Compound	Space group	Case	experiment	Method	Remark	Result
trigonal CoCu5Sn6	P-3m1, No. 164	+2% uniaxial strain along [1-100], other dimensions held	-	PET-OMat-S (machine-learned potential)	-	energy relative to the unstrained cell 2.597 meV/atom; uniaxial stress, positive in tension 2.107 GPa
hexagonal SrCaO2	P-6m2, No. 187	+2% uniaxial strain along [1-100]	-	PBE0@PBE	-	calculated smallest direct gap 5.615 eV
rhombohedral AgTaO3	R3c, No. 161	-	volume 12.10 Å³/atom (diffraction)	PBEsol	-	volume 12.0 Å³/atom
tetragonal Pb4SeTe3	P4/mmm, No. 123	-	-	PBEsol	-	elastic constant C33 124.8 GPa; elastic constant C44 14.94 GPa; Poisson's ratio (Hill average) 0.254; longitudinal speed of sound in a polycrystal 3.163 km/s; transverse speed of sound in a polycrystal 1.817 km/s; elastic Debye temperature 188.8 K
trigonal PbCdS2	P3m1, No. 156	on the lattice of PbCdSe2	-	PBE	-	calculated band gap 1.21 eV
tetragonal CoPdSi4	P4/mmm, No. 123	-	-	PET-OMat-S (machine-learned potential)	-	bulk modulus 132 GPa
In2Ga5As7	Cm	Cm order with 38% unlike pairs	-	HSE06	doubtful: it includes the strain energy of another functional's geometry	energy relative to the Cm order with 48% unlike pairs 3.139 meV/atom
cubic AgCu2In	F-43m, No. 216	at 2 GPa	-	PBEsol	-	volume 14.8 Å³/atom
GaS	-	ultrathin sheet, on the lattice of GaSe	-	PBE	-	electron affinity 4.84 eV
rhombohedral BiInSb2S6	R3m, No. 160	at 2 GPa	-	HSE03	-	calculated smallest direct gap 0.637 eV
AlB3N4	R3m	at 3 GPa	-	PBE	without LO-TO splitting	highest zone-center phonon frequency 1213 cm-1
cubic Ta6AlSb	Pm-3, No. 200	-	-	WC	doubtful: it includes the strain energy of another functional's geometry	formation energy -0.12 eV/atom
orthorhombic BaSrZr2O6	Pmm2, No. 25	+2.4% uniaxial strain along [001], other dimensions held	-	rigid-ion Morse (force field)	doubtful	energy relative to the unstrained cell 9.132 meV/atom; uniaxial stress, positive in tension 7.940 GPa
akimotoite (MgSiO3)	R-3, No. 148	at 2.5 GPa	-	r2SCAN	doubtful	hole mass (harmonic mean over directions) 2.355 m_e
orthorhombic GePbCSn	Pmm2, No. 25	-	-	PBE	-	volume 24.5 Å³/atom
monoclinic Ge8Si7C	Cm, No. 8	at 6 GPa	-	MS2	-	volume 18.8 Å³/atom